pyrite PtN2: calculated and measured properties

Highest zone-center phonon (calculated without LO-TO splitting): lab: 891 cm⁻¹ (Raman) | calculated: r2SCAN+D3(BJ)-ATM 908.7 cm⁻¹; GGA-PBEsol 913.7 cm⁻¹; r²SCAN 902.9 cm⁻¹
Bulk modulus: lab: 372 GPa (X-ray equation of state); 354 GPa (X-ray equation of state) | calculated: r2SCAN+rVV10 332 GPa; r²SCAN 321 GPa; the RPA on the bulk modulus (on r2SCAN's orbitals) 327 GPa
Lattice constant a: lab: 4.804 Å (synchrotron X-ray diffraction) | calculated: HSE06 4.783 Å; GGA-PBEsol 4.8 Å; r²SCAN 4.821 Å